L10 NiFe (P4/mmm) was studied in GGA-PBE, where its DOS near EF (about ±0.2 eV) equals 0.624 states/eV per atom, its ⟨vF⟩ equals 4.670 10⁵ m/s, its spin polarization near the Fermi level equals -28.80 % and its maximum atom-resolved spin moment equals 2.535 μ_B. Experiment gives NiFe (alloy, Fm-3m) an ordered moment of 2.6 μB (for Fe, neutron diffuse scattering). Within PET-MAD-S 1.6+D3(BJ) (machine-learned potential), CdI2-type HfSe₂ ((0001) in-plane biaxial strain of -3%) is found to have a total energy per atom referenced to zero strain of 20.40 meV atom⁻¹ and an avg. in-plane stress (+ = tension) of -4.587 GPa.